DFT results

Calculations on Al6PAs5 in Pm, No. 6 with r2SCAN meta-GGA yield a shortest bond length from Al to its first coordination sphere of 2.382 angstrom and a largest Al–ligand distance in the first coordination shell of 2.469 angstrom. With PET-OMAD-S (machine-learned potential), we obtain for Cu3Ag3Sn2 in P4mm, No. 99 (at 10 GPa) a cell volume per atom of 15.0 Å³/atom. With HSE06@PBE, we obtain for hexagonal boron nitride a calculated VBM–CBM gap of 4.80 eV. When it is measured, the band gap is 5.97 eV (h-BN, approximate). With DFT-LDA, we obtain for Si6C5Ge in P3m1 a cell volume per atom of 11.8 Å³/atom. Calculations on ZnGeAs2 in P-4m2 with r2SCAN meta-GGA yield a cell volume per atom of 22.4 Å³/atom. As measured, ZnGeAs2 (I-42d) has a volume of 22.40 Å³/atom (diffraction). Calculations on In4GaP2As3 in Imm2, No. 44 with GGA-PBE yield a largest In–ligand distance in the first coordination shell of 2.661 angstrom. With r²SCAN+D3(BJ), we obtain for WHf2TiS5Se3 in Pm, No. 6 a D_calc of 6.374 g/cm³, a mean nearest-neighbor separation of 2.489 angstrom, an a-axis lattice constant of 5.975 angstrom, a length of lattice vector b of 3.419 angstrom, a length of lattice vector c of 12.57 angstrom and a β (conventional cell) of 91.21 deg. Calculations on TiPtSi in F-43m, No. 216 with GGA-PBE yield an a-axis lattice constant of 5.902 angstrom, a D_calc of 8.758 g/cm³ and a mean nearest-neighbor separation of 2.556 angstrom. Calculations on ZrPbSi2O8 in Pmmm, No. 47 with GGA-PBE yield a cell volume per atom of 11.2 Å³/atom. With DFT-LDA, we obtain for InGa3AlP5 in Cm, No. 8 (in the unit cell of InGa3AlAs5) a conduction-band effective mass of 0.03 mₑ. With GGA-PBE, we obtain for HfZrO4 in P21/m (-1.2% biaxial strain in the (010) plane) a calculated minimum direct energy gap of 4.301 eV. Calculations on Pb2SeSO6 in Pm (-1% biaxial strain in the (010) plane) with GGA-PBEsol yield a largest Pb–ligand distance in the first coordination shell of 3.007 angstrom and a strain component in the direction normal to (010) of 0.721 %. Calculations on AgIn4AuSn4 in C2 (+2.4% biaxial strain in the (010) plane) with GGA-PBEsol yield a cell volume per atom of 24.6 Å³/atom. With RPBE, we obtain for an atomically thin sheet of WMoO6 (biaxially strained in plane by -0.75%) an energy relative to the unstrained structure of 1.112 meV/atom and a mean in-plane 2D stress (positive = tensile) of -1.316 N/m. With r2SCAN meta-GGA, we obtain for V4CN3 in P3m1, No. 156 (-0.75% uniaxial deformation along [11-20]) a cell volume per atom of 10.8 Å³/atom. Calculations on HfZr3 in P63/mmc, No. 194 with GGA-PBEsol yield an average DOS within approximately ±0.2 eV of the Fermi level of 0.933 states/eV per atom. With GGA-PBE, we obtain for La2NP in R-3m, No. 166 ((0001) biaxial strain, ε = -0.5%) (remark: without LO-TO splitting) a highest phonon wavenumber at q = 0 (without LO–TO splitting) of 349 cm⁻¹. With rSCAN, we obtain for Pr2CuO4 (praseodymium cuprate) in I4/mmm, No. 139 a calculated VBM–CBM gap of 0.00 eV. Calculations on LaRhSi3 in I4mm, No. 107 (+3.6% shear deformation between [100] and [001]) with PET-MAD-S 1.6 (machine-learned potential) yield an energy relative to the unstrained structure of 4.937 meV/atom and a τ of 2.422 GPa. With PBE+D3(BJ), we obtain for 1T-hafnium disulphide in P-3m1, No. 164 ((0001) biaxial strain, ε = +0.8%) a calculated minimum direct energy gap of 1.814 eV. With GGA-PBEsol, we obtain for CrTiNbN3 in P3m1, No. 156 a ΔEf of -1.24 eV per atom. With GGA-PBEsol, we obtain for Ga5AlAs6 in R3, No. 146 (+3.6% (0001) biaxial strain, out-of-plane dimension fixed) an energy relative to the unstrained structure of 29.58 meV/atom and an average in-plane stress (σxx + σyy)/2 (tensile > 0) of 5.322 GPa. Calculations on orthorhombic tridymite (silicon dioxide) in C2221, No. 20 (+2% uniaxial deformation along [010]) with GGA-PBE (remark: doubtful) yield a hole eff. mass (directional harmonic avg.) of 2.748 mₑ. Calculations on NaYBi in I4/mmm, No. 139 with GGA-PBE yield an average DOS within approximately ±0.2 eV of the Fermi level of 0.450 states/eV per atom.